RhTe₃ [Pnnm]; r2SCAN+D4; formation energy from the elements -0.37 eV atom⁻¹
RhSiP3 [P21]; r2SCAN; formation energy from the elements -0.43 eV atom⁻¹
TeTi₃ [Pm3̄n]; PBEsol; formation energy from the elements -0.40 eV atom⁻¹
Bi₃SbSe₄Te₂ [R3m]; r2SCAN+rVV10; formation energy from the elements -0.31 eV atom⁻¹
InMo2S4 [R-3m]; r2SCAN; formation energy from the elements -0.80 eV atom⁻¹
ClNbSe [C2/m]; r2SCAN+D4; formation energy from the elements -1.31 eV atom⁻¹
MoTcTe₂ [Pm]; r2SCAN+rVV10; formation energy from the elements -0.27 eV atom⁻¹
ZrTe3 [P21/m]; r2SCAN; formation energy from the elements -0.82 eV atom⁻¹
HgIn2S4 [Fd-3m]; r2SCAN+rVV10; formation energy from the elements -0.65 eV atom⁻¹
CuH₄InRb₂ [Amm2]; r2SCAN; formation energy from the elements 0.04 eV atom⁻¹
NaLiMgGeO4 [Pc]; r2SCAN; formation energy from the elements -2.28 eV atom⁻¹
BC₃Ce₃ [P4/mmm]; r2SCAN; formation energy from the elements -0.43 eV atom⁻¹
La₄SiTe₃ [I4/mmm]; r2SCAN+rVV10; formation energy from the elements -1.62 eV atom⁻¹
Na2SrPb [P63/mmc]; r2SCAN+rVV10; formation energy from the elements -0.33 eV atom⁻¹
GaTi₂ [P6₃/mmc]; r2SCAN; formation energy from the elements -0.45 eV atom⁻¹; vs lab value: formation enthalpy = -117 kJ/mol (give or take 0.015, by high-temperature direct synthesis calorimetry)
CLi₄Mg₂S₂ [P3̄m1]; r2SCAN+rVV10; formation energy from the elements -0.90 eV atom⁻¹